Computed values

| formula | symmetry | theory | volume [Å³/atom] | lab value |
|---|---|---|---|---|
| Fe₄Co₉Al₃ | Pm3̄m | OFR2 | 11 | - |
| B1 strontium selenide | - | DFT (r2SCAN) | 31 | volume 30.23 Å³/atom (diffraction) |
| Hf5Ti2B2 | Pmn21 | DFT (r2SCAN) | 17 | - |
| Ta₅Ge | P2₁ | DFT (r2SCAN) | 18 | - |
| K₂CuTiO₄ | P4̄n2 | r2SCAN+rVV10 | 16 | - |
| SrSc2O2 | C2/m | DFT (r2SCAN) | 21 | - |
| YCr | P4/nmm | DFT (r2SCAN) | 24 | - |
| GeSiSe₄ | I4̄c2 | r2SCAN+rVV10 | 27 | - |
| Y₄Rh₆PtGe₆ | Im3̄m | DFT (r2SCAN) | 17 | - |
| Sm₂CrN₃ | Immm | DFT (r2SCAN) | 14 | - |
| AuSbO | P1̄ | r2SCAN+rVV10 | 19 | - |
| Lu₂TiO₅ | I4̄ | r2SCAN+U | 12 | - |
| GaNb₃N₆ | R3 | DFT (r2SCAN) | 11 | - |
| TaC₂O₆ | P1̄ | r2SCAN+rVV10 | 13 | - |
| Sr₃YFeN₄ | P2₁ | DFT (r2SCAN) | 18 | - |
| CuFeSc₂O₅ | R3m | r2SCAN+U | 12 | - |